Within r²SCAN, Ba9SrTi10O30 (space group P4) is found to have an energy of cohesion of 6.45 eV atom⁻¹.

Within optB88-vdW, tetragonal LuAu<sub>2</sub> (space group I4/mmm) is found to have a cell volume per atom of 20.2 Å³ per atom.

Within PBE+D3, orthorhombic dimolybdenum carbide is found to have an E<sub>f</sub> of -0.15 eV atom⁻¹. When it is measured, the formation enthalpy is -52.3 kJ/mol (orthorhombic, 298 K).

cubic GaV<sub>4</sub>S<sub>8</sub> was studied in r²SCAN, where its second-order elastic constant C<sub>33</sub> equals 137 GPa, its second-order elastic constant C<sub>44</sub> equals 57.4 GPa and its second-order elastic constant C<sub>66</sub> equals 57.4 GPa.

perovskite KCuF3 (space group I4/mcm) was studied in optB88-vdW, where its cell volume per atom equals 13.4 Å³ per atom. In the lab, it shows a volume of 13.49 Å³/atom (diffraction).

cubic ytterbium hexaboride (space group Pm-3m) was studied in revPBE, where its compressional wave velocity v<sub>p</sub> equals 6.79 km/s, its shear wave velocity equals 3.80 km/s and its θ<sub>D</sub> equals 530 K. Experimentally, YbB6 (Pm-3m) has a Debye temperature of 265 K.

α-antimony tetroxide was studied in BLYP, where its E<sub>f</sub> equals -1.26 eV atom⁻¹. When it is measured, the formation enthalpy is -907.5 kJ/mol for Sb2O4, or -1.568 eV/atom (cervantite, 298.15 K).

Within revPBE+D3, orthorhombic beryllium silicon nitride is found to have a bulk elastic modulus of 235 GPa.